With PBE, we obtain for LaPdGa2 (Cmmm) (-2% axial strain in the [001] direction) an atomic volume of 21.5 Å^3/atom.
With rev-vdW-DF2, we obtain for PbGe2SnTe5 (P3m1) (ordered, space group P3m1, 30% unlike pairs) an enthalpy of formation of -0.15 eV per atom.
Calculations on CoNiSi4 (C2/m) (-3.6% strain along [100], no Poisson relaxation) with PBEsol yield a ⟨d_NN⟩ of 2.255 Å, a minimum first-shell coordination distance d_min of Ni of 2.258 Å and a largest Ni–ligand distance in the first coordination shell of 2.316 Å.
With PBEsol, we obtain for TiWSi4 (Amm2) (-2% axial strain in the [100] direction) a density of states N(E) averaged over approximately E_F ± 0.2 eV of 0.594 states/eV per atom, an energy difference ΔE with respect to the unstrained lattice of 2.427 meV atom⁻¹ and a uniaxial normal stress (compression negative) of -2.243 GPa.
Calculations on a two-dimensional crystal of MgSiS3 with PBEsol+SOC yield a density of states N(E) averaged over approximately E_F ± 0.2 eV of 0.326 states/eV per atom.
With optB88-vdW, we obtain for InBN2 (R3m) (at 5 GPa) a direction-averaged hole mass m_h (harmonic mean) of 0.351 m_0.
With PBE, we obtain for BaCu2Se2 (I4/mmm) a C33 of 91.01 GPa, a C44 of 13.16 GPa, a Poisson's ratio (Voigt–Reuss–Hill average) of 0.341, a polycrystalline longitudinal elastic wave velocity v_l of 3.580 km s⁻¹, a S-wave velocity of the polycrystalline material of 1.759 km s⁻¹ and a Θ_D (elastic) of 210.3 K.
Calculations on Ga5AlN3Sb3 (R3) with PBEsol yield an atomic volume of 18.6 Å^3/atom.
With PBEsol, we obtain for Hf4TiN5 (I4/mmm) (+1% equibiaxial strain in (001), other strain components zero) a density of states N(E) averaged over approximately E_F ± 0.2 eV of 0.353 states/eV per atom, an energy difference ΔE with respect to the unstrained lattice of 4.810 meV atom⁻¹ and an avg. in-plane stress (+ = tension) of 6.982 GPa.
Calculations on Ta3WC4 (C2/c) with r2SCAN+rVV10 yield a density of states N(E) averaged over approximately E_F ± 0.4 eV of 0.297 states/eV per atom.
Calculations on LaRh3B (Pm-3m) (+0.75% axial strain in the [001] direction) with revPBE yield an atomic volume of 16.1 Å^3/atom. As measured, unstrained LaRh3B (Pm-3m) has a volume of 15.42 Å³/atom (diffraction).
Calculations on Ti3PtSi4 (Pm) (biaxial ε_∥ = -1.5%, (001) plane) with PBE yield an atomic volume of 14.9 Å^3/atom.
Calculations on Pb3Zn3S2Se4 (P4mm) with PBE (remark: doubtful) yield a density of states N(E) averaged over approximately E_F ± 0.4 eV of 0.132 states/eV per atom.
Calculations on a two-dimensional crystal of VO2 (cell parameters taken from NbO2) with PBEsol yield a lowest optical phonon frequency at Γ (imaginary shown as negative) of -115.7 cm^-1.
Calculations on ScBiFe2O6 (R3) (in the ferromagnetic phase) with AM05 yield a density of states N(E) averaged over approximately E_F ± 0.2 eV of 0.507 states/eV per atom, an electron spin polarization in an energy window around E_F of -99.94 % and a maximum local spin moment of 3.297 μ_B.
With PBEsol, we obtain for SnSi2C3 (Cm) (biaxial ε_∥ = +1.5%, (001) plane) a direction-averaged hole mass m_h (harmonic mean) of 0.429 m_0.
With r²SCAN, we obtain for Cd4S3Se (Pmm2) (biaxial ε_∥ = +1.6%, (001) plane) a lowest optical phonon frequency at Γ (imaginary shown as negative) of 43.62 cm^-1.
With PBEsol, we obtain for half-Heusler MnCoSb a density of states N(E) averaged over approximately E_F ± 0.2 eV of 0.582 states/eV per atom, an average electron speed at the Fermi level of 3.285 10⁵ m/s, an electron spin polarization in an energy window around E_F of 91.04 % and a maximum local spin moment of 3.100 μ_B.
With PBEsol, we obtain for Ca2Y2CAs2 (P-6m2) (+1.5% [0001]/[1-100] shear strain) a ⟨d_NN⟩ of 2.651 Å, a minimum first-shell coordination distance d_min of Ca of 2.530 Å and a largest Ca–ligand distance in the first coordination shell of 2.530 Å.
With HSEsol, we obtain for Cu2GaVSe4 (I-4) a net magnetization of 0.25 Bohr magnetons per atom.
Calculations on MnBi2Te4 (R-3m) (-1.5% axial strain in the [11-20] direction) with PBE+D3(BJ) yield a maximum local spin moment of 4.162 μ_B, an energy difference ΔE with respect to the unstrained lattice of 1.141 meV atom⁻¹ and a uniaxial normal stress (compression negative) of -0.781 GPa. In experiments on unstrained MnBi2Te4 (R-3m), the ordered moment is 4.04 μB (for Mn, 10 K, neutron powder diffraction).
Calculations on MnP-type IrSi with LDA yield a D_calc of 13.14 g/cm^3, a ⟨d_NN⟩ of 2.406 Å, a lattice parameter along the a axis of 5.521 Å, a unit-cell edge length b of 3.224 Å, a lattice parameter c of 6.255 Å and an Ir-site bond length averaged over the 10 nearest neighbours of 2.643 Å. In experiments on it, the density is 13.1 g/cm³ and a = 5.558, b = 3.211, c = 6.273 Å (diffraction, on the paper's own axes).
With PBEsol, we obtain for Sn2GeSiO8 (P2/m) (biaxial ε_∥ = -2%, (001) plane) a lattice parameter along the a axis of 4.454 Å, a unit-cell edge length b of 2.949 Å, a lattice parameter c of 9.320 Å, a D_calc of 6.324 g/cm^3, a ⟨d_NN⟩ of 1.876 Å and a minimum first-shell coordination distance d_min of Ge of 1.894 Å.
Calculations on Pt2Ru3 (I4/mmm) (biaxial ε_∥ = +1.6%, (001) plane) with PBE yield a perpendicular strain ε_⊥ along the (001) normal of -1.524 %.